Within RS-DDH, Na3VS2Se2 (Cmm2) is found to have a calculated band gap of 4.52 eV.

Within MACE-MPA-0+D3(BJ) (machine-learned potential), PbLa2SnO6 (R3) is found to have a wavenumber of the lowest-lying optical phonon at the Brillouin zone centre (negative if imaginary) of 84.73 cm^-1.

Within PET-MAD-S 1.6 (machine-learned potential), ordered CuIn0.5Ga0.5Te2 (I-42m) (ε_biax = +1% in the (001) plane) is found to have a strain energy Es of 1.004 meV atom⁻¹ and a mean in-plane normal stress in the tension-positive convention of 0.550 GPa.

NbSi2 (Cmcm) was studied in MACE-MPA-0 (machine-learned potential), where its volume per atom equals 14.9 Å³ per atom. In experiments on NbSi2 (P6222), the volume is 14.60 Å³/atom (diffraction).

Within hybrid DFT (HSE06), Sr2IrPtCN (F222) is found to have a volume per atom of 19.2 Å³ per atom.

ordered Cs0.5Rb0.5K2TeH (I4/mmm) was studied in AK13, where its mean clamped-ion dielectric constant equals 3.025, its polarization-averaged long-wavelength refractive index equals 1.739 and its birefringence n∥ − n⊥ relative to the optic axis equals -0.023.

CsCl-type FeSi (ε_biax = +2% in the (001) plane) was studied in DFT (LDA), where its wavenumber of the lowest-lying optical phonon at the Brillouin zone centre (negative if imaginary) equals 307.5 cm^-1.

Within DFT (PBEsol), Cs2GeP2 (Ibam) (ε_biax = -1.2% in the (100) plane) is found to have a volume per atom of 32.7 Å³ per atom.

Within hybrid DFT (HSE06), PbSn4S5 (R-3m) is found to have a calculated band gap of 0.00 eV.

γ-MoC (ε_biax = +2% in the (0001) plane) was studied in hybrid DFT (HSE06), where its density of electronic states g(E) within roughly 0.2 eV on either side of the Fermi level equals 0.166 states/eV per atom, its average Fermi velocity equals 6.225 10⁵ m/s, its strain energy Es equals 21.69 meV atom⁻¹ and its mean in-plane normal stress in the tension-positive convention equals 16.28 GPa.

Within SOGGA, InVSe2 (P-6m2) is found to have a volume per atom of 20.4 Å³ per atom.

Within DFT (LDA), elpasolite Cs2LiYCl6 (Fm-3m) is found to have a calculated band gap of 4.71 eV. In experiments on Cs2LiYCl6 (Fm-3m), the band gap is 7.5 eV (estimate from optical spectroscopy).

Within optB88-vdW, ordered Hg0.25Zn0.5Cd0.25Te (Pm) (remark: doubtful: it includes the strain energy of another functional's geometry) is found to have a formation energy from the elements of -0.33 eV/atom.

double perovskite LiLa2TaO6 was studied in DFT (PBEsol) (remark: without LO-TO splitting), where its highest-frequency Γ mode without LO–TO splitting equals 725 cm^-1.

Ag3AsSe4 (P-43m) was studied in DFT (r2SCAN), where its volume per atom equals 26.1 Å³ per atom.

Ge2Si2C (R3m) (ε_biax = -1.2% in the (0001) plane) was studied in optB88-vdW, where its density of electronic states g(E) within roughly 0.2 eV on either side of the Fermi level equals 0.138 states/eV per atom.

CaCuZnAl (R3m) was studied in DFT (PBEsol), where its elastic-constant Debye temperature TD equals 355.5 K.

YHfInAl (P4mm) was studied in DFT (PBEsol) (remark: without LO-TO splitting), where its highest-frequency Γ mode without LO–TO splitting equals 280 cm^-1.

Within PET-OMat-S (machine-learned potential), Ti3NiCu8 (P-3m1) (remark: without LO-TO splitting) is found to have a highest-frequency Γ mode without LO–TO splitting of 321 cm^-1.

Within DFT (PBEsol), BaB2PbO6 (R-3) (ε_biax = +3% in the (10-10) plane) is found to have a volume per atom of 14.1 Å³ per atom.

D022 NbPd3 (I4/mmm) (+3.6% shear strain between [110] and [001]) was studied in hybrid DFT (HSE06), where its calculated band gap equals 0.00 eV.

Within DFT (LDA), Mg4TaNbN6 (C2) is found to have a volume per atom of 12.0 Å³ per atom.

Within DFT (r2SCAN), Mg2HgS3 (Cc) (remark: doubtful) is found to have a hole effective mass (harmonic mean over directions) of 0.724 m₀.

ordered NbW0.5Mo0.5 (Cmm2) was studied in DFT (r2SCAN), where its density of electronic states g(E) within roughly 0.2 eV on either side of the Fermi level equals 0.648 states/eV per atom, its average Fermi velocity equals 6.169 10⁵ m/s, its directionally averaged bare plasma frequency equals 7.232 eV and its (ρλ)_avg over directions equals 7.363 10⁻¹⁶ Ω m².